Calculated properties

With DFT (PBEsol), we obtain for orthorhombic CuGaO₂ (Pna2₁) (ε_[001] = -2.4%, uniaxial) an average volume per atom of 11.6 Å³/atom. In experiments on unstrained CuGaO2 (Pna21), the volume is 11.90 Å³/atom (293 K, diffraction). With HSE06+D3, we obtain for trigonal SnPtS₄ (P3̄m1) a calculated minimum vertical band gap of 2.056 eV. With DFT (r2SCAN), we obtain for NbRuCoPt (Pmmm) a maximum first-shell Nb–neighbour separation r_max of 2.733 Å. Calculations on La4SbAs2Te (P2/m) with DFT (PBEsol) yield an average volume per atom of 30.7 Å³/atom. With hybrid DFT (HSE06), we obtain for tetragonal Sr₂CoO₃Cl (P4/nmm) (ferromagnetic order) (remark: doubtful: the run may have ended in a false, metastable or unconverged electronic or spin state) a total magnetic moment per atom of 0.37 μB/atom. With DFT (r2SCAN), we obtain for Cu4Ag5 (I4/mmm) a ρ_calc of 9.872 g/cm3, an average nearest-neighbor distance ⟨d_NN⟩ of 2.612 Å, an a of 8.243 Å, a cell length c of 3.929 Å and an average distance from the Cu site to its 12 nearest neighbors of 2.721 Å. Calculations on monoclinic AgAuGeO₂ (C2/c) (keeping the AgAuSnO₂ lattice) with DFT (r2SCAN) yield an average nearest-neighbor distance ⟨d_NN⟩ of 2.007 Å and an average distance from the Ge site to its 4 nearest neighbors of 2.132 Å. With DFT (r2SCAN), we obtain for orthorhombic TiW₂Al₆ (C222) a ρ_calc of 6.840 g/cm3, an average nearest-neighbor distance ⟨d_NN⟩ of 2.623 Å, an a of 4.884 Å, a b of 8.436 Å, a cell length c of 6.804 Å and an average distance from the Ti site to its 10 nearest neighbors of 2.776 Å.